First-principles data

Task: estimate the r²SCAN+U result for a neutral O vacancy defect (Vac_{O}) in orthorhombic barium nickelate in Pnma (O-rich regime).
Answer: defect formation enthalpy ΔH_f 1.64 eV

Task: estimate the r²SCAN+rVV10 result for the orthorhombic Bi2Sr2O7 (001) surface in Imma (against: TiO2).
Answer: depth of the valence band maximum below the vacuum level in semilocal DFT 5.86 eV and χ (semilocal DFT) 5.05 eV

Q: What does DFT (r2SCAN) give for the tetragonal Cu3AgI4 (102) surface in I-42m?
A: The surface energy is 0.11 J/m^2.

Task: estimate the DFT (r2SCAN) result for cubic aluminum in I-43m.
Answer: magnetic moment 0.00 μ_B/atom

Task: estimate the RPBE result for orthorhombic Ga2NiY in Cmcm (compare: structure).
Answer: GGA-RPBE atomic volume 18.00 Å³ per atom and RPBE enthalpy of formation ΔH_f at 0 K -0.634 eV per atom
Experimentally, it has a volume of 17.18 Å³/atom (diffraction).

Task: estimate the hybrid DFT (HSE06) result for monoclinic Ta9Y7O33 in Cm.
Answer: V/N 13.0 Å³ per atom

Task: estimate the hybrid DFT (HSE06) result for monoclinic germanium arsenide in C2/c.
Answer: computed energy band gap 1.78 eV
Experimentally, GeAs (monoclinic layered, C2/m) has a band gap of 0.8 eV (single crystal, 77 K, scanning tunnelling spectroscopy).

Task: estimate the DFT (r2SCAN) result for tetragonal magnesium sulfate in I-4.
Answer: mass per unit volume 1.95 g/cm^3, ΔE vs. competing phases 63 meV/atom and atomization energy per atom 4.73 eV per atom
As measured, MgSO4 (phase not stated) has a density of 2.96 g/cm³ and a cohesive energy of 2708.1 kJ/mol (298.15 K, atomisation enthalpy at 298 K).